Calculated properties

CdNiSn$_{2}$N$_{4}$ (#17), (2+2) SL by DFT (PBEsol) → volume 14.1 Å³/atom
Ru$_{3}$Co$_{2}$Cu (#156) by DFT (PBEsol) → volume 12.3 Å³/atom
Ag$_{2}$AlGaS$_{4}$ (#156), (2+2) SL by DFT (PBEsol) → volume 18.1 Å³/atom
ScTiCuAl3 (P3m1), 1 + 1 superlattice by MACE-MPA-0 (machine-learned potential) → volume 16.3 Å³/atom
HfZrRu$_{2}$N$_{4}$ (#10) by DFT (PBEsol) → volume 10.3 Å³/atom
KAlSb (#12) by DFT (PBEsol) → volume 32.2 Å³/atom
Ga2SbAs (P3m1), 3 + 3 superlattice by DFT (r2SCAN) → volume 25.8 Å³/atom
B2 rhodium aluminide (#221) by DFT-LDA → volume 12.9 Å³/atom
AlB2-type WB2 (P6/mmm) by DFT (PBEsol) → volume 8.7 Å³/atom; vs experiment: volume = 8.03 Å³/atom (diffraction)
BaLaNO (R3m) by BEEF-vdW → volume 20.4 Å³/atom
Ti$_{4}$Mo (#87) by DFT (r2SCAN) → volume 16.9 Å³/atom
SnGeO$_{4}$ (#119) by DFT (r2SCAN) → volume 12.0 Å³/atom
Ir3Rh3Sn2 (R-3m), 1 + 1 superlattice by DFT (r2SCAN) → volume 15.4 Å³/atom
VRuCoPt (#47) by DFT (PBEsol) → volume 12.7 Å³/atom
Ga2SSe2 (I41md) by DFT (PBEsol) → volume 27.3 Å³/atom
CaSn$_{2}$S$_{3}$ (#164) by DFT (r2SCAN) → volume 24.4 Å³/atom